Computed values

With DFT-r2SCAN, we obtain for a Cd_Cu center in Cu2TlAlSe4 (I-42m) (1 in 8) an a of 5.865 Å, a lattice parameter c of 11.29 Å, an average bond length at the dopant site (4 nearest neighbors) of 2.641 Å and a change in average atomic volume of 3.020 %.
With DFT-r2SCAN, we obtain for a S_N center in Ba4N2FBr (R-3m) (1 in 8) an a of 4.119 Å, a lattice parameter c of 43.40 Å, an average bond length at the dopant site (6 nearest neighbors) of 3.000 Å and a change in average atomic volume of 2.156 %.
With DFT-PBEsol, we obtain for a Rh_Fe center in L12 FePd3 (1 in 8) an a of 3.831 Å, an average bond length at the dopant site (12 nearest neighbors) of 2.728 Å and a change in average atomic volume of 0.391 %.
With DFT-r2SCAN, we obtain for MgCdZn2O4 (I-4) an a of 4.691 Å and a lattice parameter c of 9.299 Å.
With DFT-r2SCAN, we obtain for a Se_Te center (site 1 of 3) in Sc4STe5 (P-1) (1 in 15) an a of 3.998 Å, a unit-cell parameter b of 8.113 Å, a lattice parameter c of 9.020 Å, an average bond length at the dopant site (4 nearest neighbors) of 2.736 Å and a change in average atomic volume of -1.371 %.
Calculations on MgAgSb (I-4c2) with DFT-r2SCAN yield an a of 9.222 Å and a lattice parameter c of 12.65 Å. Experimentally, it has a = 9.176, c = 12.696 Å (diffraction).
With HSE06+D3, we obtain for AlGeS3 (P-31m) an a of 6.000 Å, a lattice parameter c of 6.568 Å, a calculated density of 3.176 g/cm3, an average nearest-neighbor distance of 2.265 Å and a mean separation ⟨d⟩ between aluminum and its 6 closest neighbors of 2.453 Å.
Calculations on a C_Se center (3-fold site) in rhombohedral bismuth triselenide (8.33% C) with r²SCAN+D3(BJ) yield an a of 4.093 Å, a lattice parameter c of 28.96 Å, an average bond length at the dopant site (3 nearest neighbors) of 2.340 Å and a change in average atomic volume of -3.416 %.
Calculations on BaRh6Si4 (P-6m2) with DFT-r2SCAN yield an a of 7.097 Å and a lattice parameter c of 3.807 Å.
With DFT-r2SCAN, we obtain for LaCr6S8 (R-3) an a of 8.793 Å and a lattice parameter c of 11.07 Å.
With DFT-r2SCAN, we obtain for B2 CaPd an a of 3.506 Å, a calculated density of 5.647 g/cm3, an average nearest-neighbor distance of 3.036 Å and a shortest nearest-neighbor distance of 3.036 Å. When CaPd (Pm-3m) is measured, a = 3.518 Å (cP2).
With DFT-r2SCAN, we obtain for TiAu2 (I4/mmm) an a of 3.434 Å and a lattice parameter c of 8.581 Å. In experiments on it, a = 3.43, c = 8.538 Å (diffraction).
With r²SCAN+D3(BJ), we obtain for Sn3S4Se2 (C2/m) an a of 19.28 Å, a unit-cell parameter b of 3.717 Å, a lattice parameter c of 6.066 Å, a calculated density of 4.908 g/cm3, an average nearest-neighbor distance of 2.594 Å and an angle between the a and c axes of the conventional cell of 90.74 °.
Calculations on an Ag_Pd center (10-fold site) in Pd2GeSi (P4mm) (1 in 16) with DFT-r2SCAN yield an a of 3.449 Å, a lattice parameter c of 5.076 Å, an average bond length at the dopant site (10 nearest neighbors) of 2.768 Å and a change in average atomic volume of 0.931 %.
Calculations on a Fe_Sn center in fluorite-type PtSn2 (1 in 16) with DFT-r2SCAN yield an a of 6.435 Å, an average bond length at the dopant site (4 nearest neighbors) of 2.740 Å and a change in average atomic volume of -2.242 %.
Calculations on a Cd_Al center in Ti3AlB4 (Pmmm) (1 in 4) with DFT-r2SCAN yield an a of 3.035 Å, a unit-cell parameter b of 3.284 Å, a lattice parameter c of 8.358 Å, an average bond length at the dopant site (2 nearest neighbors) of 2.458 Å and a change in average atomic volume of 1.513 %.